MnRh3GaSi (space group P3m1) by r²SCAN -> V/N 13 Å³ per atom
elemental magnesium (space group #223) by r²SCAN+rVV10 -> V/N 23 Å³ per atom; vs expt.: Mg (P63/mmc): volume = 23.79 Å³/atom (diffraction)
TiTaAuN (space group P-3m1) by PBEsol -> formation enthalpy -1.0 eV per atom
Cs4CdSb4As10 (space group C2) by r²SCAN+rVV10 -> total magnetic moment per atom 0.0 μB per atom
Rb$_{2}$LiVO$_{4}$ (space group #36) by r²SCAN -> formation enthalpy -2.4 eV per atom
MgRuSb (space group F-43m) by r²SCAN -> shear elastic modulus 35 GPa, Young modulus 96 GPa
Gd$_{4}$Si$_{3}$O$_{12}$ (space group #146), site: Gd4 by r²SCAN+U ΔSCF -> Stokes shift ΔS for Ce³⁺ ions 1.05 eV
MgFe$_{6}$Sn$_{6}$ (space group #71) by r²SCAN -> total magnetic moment per atom 0.0 μB per atom
LaAg$_{2}$In (space group #225) by r²SCAN -> shear elastic modulus 21 GPa, Young modulus 56 GPa
Mo$_{2}$S$_{7}$ (space group #156) by DD-r²SCANH with spin-orbit coupling -> lowest direct band-to-band transition energy minus band gap in DD-r2SCANH 0.53 eV
BaHfN2 (space group P4/nmm) by r²SCAN+rVV10 -> ρ$_{calc}$ 8.05 g/cm^3, energy above the convex hull of competing phases -111 meV per atom, cohesive energy 6.27 eV per atom
(101)-oriented Zn$_{3}$Mo$_{2}$O$_{9}$ surface (space group #11) by r²SCAN -> E$_{surf}$ 0.4 J/m²